Computed values

HSE03 predicts that a 2D sheet of Sn$_{2}$Ge$_{2}$S$_{4}$TeSe$_{3}$ (remark: doubtful: the step to a band edge, which was taken from another method's bands, may not hold here) has a theoretical bandgap energy of 0.0 eV.

DFT (PBE) predicts that CoIr (space group P4/mmm, #123) has a volume per atom of 13 Å^3/atom.

DFT (PBE) predicts that Ga3AlAs4 (space group Amm2) (at 6 GPa) has a directional harmonic mean hole mass ⟨1/m$_{h}$*⟩⁻¹ of 0.139 mₑ.

GFN1-xTB (tight binding) predicts that Ga$_{4}$As$_{3}$Sb (space group R3m, #160) ((0001) biaxial strain, ε = -0.8%) has an E$_{strain}$ of 1.179 meV/atom and a direction-averaged in-plane stress σ$_{ip}$ (positive for tension) of -0.933 GPa.

PW91 gives Heusler MnNi$_{2}$In an electronic DOS in a window of about ±0.2 eV centered on the Fermi energy of 0.684 states/eV per atom, a mean Fermi speed of 4.685 10⁵ m/s, a spin polarisation in the vicinity of the Fermi level of -34.18 % and a maximum site-projected spin moment of 3.462 μ_B. In the lab, it shows an ordered moment of 3.7 μB (for Mn, 15 K, XMCD).

DFT (PBEsol) gives Cu2GeSe3 (space group Cm) a ρ of 5.621 g cm⁻³, an average nearest-neighbour interatomic distance of 2.371 Å, a unit cell dimension a of 6.870 Å, a unit-cell parameter b of 11.81 Å, a lattice constant c of 6.756 Å and a conventional-cell β of 109.7 degrees. As measured, Cu2GeSe3 (Imm2) has a density of 5.57 g/cm³.

PBE+D3 predicts that BiSbTe$_{3}$ (space group P2/m, #10) (+2% axial strain in the [010] direction) has a σ$_{uniaxial}$ (tensile > 0) of 1.019 GPa.

DFT (PBE) gives Hf$_{5}$SiN$_{8}$ (space group I-4, #82) (under 8 GPa pressure) a volume per atom of 12 Å^3/atom.

PBE+D3(BJ) gives AuSbS2 (space group P4mm) (remark: without LO-TO splitting) a highest Γ-point phonon frequency of 319 cm-1.

DFT (PBEsol) gives Pb$_{2}$SSe (space group R-3m, #166) (under 1.5 GPa pressure) (remark: without LO-TO splitting) a highest Γ-point phonon frequency of 195 cm-1.

DFT (PBEsol) predicts that NaMoO$_{2}$ (space group R-3m, #166) ((0001) in-plane biaxial strain of +2.4%, no out-of-plane cell relaxation) has an electronic DOS in a window of about ±0.2 eV centered on the Fermi energy of 0.301 states/eV per atom, a mean Fermi speed of 5.955 10⁵ m/s, an E$_{strain}$ of 14.18 meV/atom and a direction-averaged in-plane stress σ$_{ip}$ (positive for tension) of 9.110 GPa.

PBE+D3(BJ) gives ScB$_{5}$N$_{6}$ (space group P-6m2, #187) a volume per atom of 10 Å^3/atom.

DFT (PBE) gives TiZrGe$_{2}$O$_{8}$ (space group I-4m2, #119) a directional harmonic mean hole mass ⟨1/m$_{h}$*⟩⁻¹ of 2.448 mₑ.

WC gives V$_{3}$Mn$_{3}$Sn$_{2}$ (space group P-6m2, #187) ((0001) biaxial strain, ε = +1.6%) an electronic DOS in a window of about ±0.2 eV centered on the Fermi energy of 0.785 states/eV per atom, a spin polarisation in the vicinity of the Fermi level of 25.77 % and a maximum site-projected spin moment of 1.227 μ_B.

DFT (PBE) predicts that Ge$_{2}$Si (space group C2/m, #12) (under 2 GPa pressure) (remark: without LO-TO splitting) has a highest Γ-point phonon frequency of 465 cm-1.

MACE-MPA-0 (machine-learned potential) predicts that GaAs ((110) biaxial strain, ε = -2%) has a min. optical phonon freq. at Γ (imag. as negative) of 254.0 cm-1.

PET-OMat-S (machine-learned potential) gives InAl$_{3}$PSbAs$_{2}$ (space group Amm2, #38) (remark: without LO-TO splitting) a highest Γ-point phonon frequency of 359 cm-1.

DFT-LDA predicts that VHfS4 (space group C2/m) has an electronic DOS in a window of about ±0.2 eV centered on the Fermi energy of 0.608 states/eV per atom and a maximum site-projected spin moment of 0.000 μ_B.

DFT (PBEsol) gives In$_{5}$PAs$_{4}$ (space group I-4m2, #119) (+3% strain along [110], no Poisson relaxation) an E$_{strain}$ of 5.852 meV/atom and a σ$_{uniaxial}$ (tensile > 0) of 2.380 GPa.

DFT-LDA predicts that Al$_{2}$PAs (space group P3m1, #156) has a theoretical bandgap energy of 1.6 eV.

DFT-LDA gives Pt$_{2}$CuAl (space group P4/mmm, #123) an electronic DOS in a window of about ±0.2 eV centered on the Fermi energy of 0.182 states/eV per atom and a mean Fermi speed of 6.064 10⁵ m/s.

DFT (PBE) predicts that ε-FeSi-type NiSi (+3% strain along [110], no Poisson relaxation) has an average nearest-neighbour interatomic distance of 2.388 Å, a shortest bond length from Si to its first coordination sphere of 2.370 Å and a d$_{max}$ from Si to its first coordination shell of 2.495 Å.

DFT (PBE) predicts that Ca3PtNi6B2 (space group R-3m) has a volume per atom of 14 Å^3/atom.

DFT (PBE) gives Ni$_{2}$GeSi (space group Pmn2$_{1}$, #31) (-2.4% axial strain in the [100] direction) a unit cell dimension a of 3.321 Å, a unit-cell parameter b of 5.402 Å, a lattice constant c of 5.773 Å, a ρ of 6.995 g cm⁻³, an average nearest-neighbour interatomic distance of 2.325 Å and a shortest bond length from Ni to its first coordination sphere of 2.280 Å.